DFT results

formula; space group; case; functional; remark; volume [Å³ per atom]; measured
BaPbCl4; P4/mmm; -; r2SCAN; -; 30.7; -
Ba2Au3Pb4As; P-4m2; -; HSE06; -; 29.0; -
SPF3; Pnma; -; r2SCAN+D3(BJ); -; 18.1; -
Zr2Co4MgZn; Amm2; -; PET-OMat-S (machine-learned potential); -; 14.3; -
SnGeSc4S8; R3m; -; PBEsol; -; 22.6; -
rubidium tetrachloroaurate(III); P2_1/c; -; PET-OMAD-S+D3(BJ) (machine-learned potential); -; 27.0; RbAuCl4 (C2/c): volume 29.33 Å³/atom (diffraction)
Ag2In2GaSn3; C222; +2% equibiaxial strain in (100); HSEsol; doubtful: it relaxed to a cell whose proportions differ from the given one's by over 8%; 23.0; -
MoCo4Al5; P4/mmm; +2.4% biaxial strain in the (001) plane; HSE03; -; 12.3; -